Calculated properties

r²SCAN+rVV10 run on rhombohedral CoAlF6(10-10) slab in #148, film thickness 7.2 Å finished: maximum local spin moment = 3.214 μ_B
r²SCAN+rVV10 run on beta-HCoO2(11-20) slab, film thickness 11.4 Å finished: maximum local spin moment = 2.742 μ_B
vdW-DF2 run on monoclinic KOsOCl4 in #12 (remark: doubtful) finished: maximum local spin moment = 0.010 μ_B
PBEsol run on trigonal Na3Bi in #165, Ge-on-Bi substitution, substitution level 1/6 (remark: doubtful: differences from other cells or methods may come from unequal k-meshes, smearings or other settings) finished: maximum local spin moment = 0.312 μ_B
r²SCAN+D3(BJ)-ATM run on TaTi2O6 in P42/mnm, (001) surface, 8.9 Å film finished: maximum local spin moment = 0.486 μ_B
HSE06 run on tetragonal SrTiO3 in #140, Mo-on-Sr substitution, substitution level 1/8 (remark: doubtful: differences from other cells or methods may come from unequal k-meshes, smearings or other settings) finished: maximum local spin moment = 2.102 μ_B
SOGGA run on trigonal RbNiInCl6 in #149 finished: maximum local spin moment = 1.459 μ_B
HISS run on ScMnAsO in P4/nmm, neutral Sc interstitial, 32-atom cell finished: maximum local spin moment = 4.249 μ_B
LDA run on trigonal Cs2IrPdO6 in #164 (remark: not the ground state; doubtful: the moment doesn't fit the electron count, so bands are partly filled on this k-mesh) finished: maximum local spin moment = 1.278 μ_B
r2SCAN run on CsVS3, (100)-oriented slab, ~10 Å thick, indexed on the ordered crystal's axes, outermost S replaced by O finished: maximum local spin moment = 1.348 μ_B
HISS run on orthorhombic EuHfS3(001) slab in #62, film thickness 12.9 Å finished: maximum local spin moment = 6.921 μ_B
HSEsol run on Mn3ReO6 in P21/c, (010) surface, 5.2 Å film (remark: not the ground state; doubtful: the result may have an error that comes from the set-up or the analysis) finished: maximum local spin moment = 4.169 μ_B
r²SCAN+rVV10 run on wolframite-type NiMoO4 (remark: not the ground state) finished: maximum local spin moment = 1.649 μ_B; vs lab value: NiMoO4 (C2/m): ordered moment 1.62 μB (for Ni, 1.5 K, neutron powder diffraction)
LC-ωPBE run on PbZrO3 in Imma, Ga substituting for Pb, 1 in 8 (remark: doubtful: differences from other cells or methods may come from unequal k-meshes, smearings or other settings) finished: maximum local spin moment = 0.192 μ_B
r2SCAN run on trigonal Rb2NaMnH6 in #164, neutral Rb vacancy defect, calculated in a cell of 60 atoms (remark: doubtful: differences from other cells or methods may come from unequal k-meshes, smearings or other settings) finished: maximum local spin moment = 1.956 μ_B
PBEsol run on Ta2VO6 in P42/mnm (remark: not the ground state; doubtful: the moment doesn't fit the electron count, so bands are partly filled on this k-mesh) finished: maximum local spin moment = 1.940 μ_B
r2SCAN run on orthorhombic YCrO3 in #62 (remark: not the ground state) finished: maximum local spin moment = 2.824 μ_B; vs lab value: ordered moment 2.45 μB (for Cr, at 12 K, by neutron diffraction, on a powder)
SCAN run on tetragonal Ba3Hf2O7 in #139, Sc-on-Hf substitution, substitution level 1/4 finished: maximum local spin moment = 0.167 μ_B
HSE06 run on rhombohedral Ca6CoNiMn2O12 in #155 (remark: not the ground state) finished: maximum local spin moment = 2.897 μ_B
r²SCAN+D3(BJ) run on MoPt15N32 in R-3 (remark: doubtful: the moment doesn't fit the electron count, so bands are partly filled on this k-mesh) finished: maximum local spin moment = 1.610 μ_B
r²SCAN+rVV10 run on CrPd2O6 in C2/m, sheet, 2 layers finished: maximum local spin moment = 1.929 μ_B
HSE06 run on orthorhombic BaNiF4(010) slab in #36, film thickness 21.6 Å finished: maximum local spin moment = 1.800 μ_B
optPBE-vdW run on monoclinic NdY3S6 in #11 finished: maximum local spin moment = 2.887 μ_B
HISS run on monoclinic Ba2CoN2(010) slab in #12, film thickness 11.2 Å finished: maximum local spin moment = 1.996 μ_B